Computed values

| compound | symmetry | functional | average volume per atom [A^3/atom] | experimental value |
|---|---|---|---|---|
| Ni5Al4Si6 | #139 | r²SCAN | 13.6 | - |
| BaMg(CO3)2 | #176 | r²SCAN | 12.3 | BaMg(CO3)2 (R32): volume = 12.21 Å³/atom (diffraction) |
| Sr3Ga2P4 | #15 | r²SCAN | 25.0 | - |
| Eu2CoAl6 | #225 | PBE | 19.0 | - |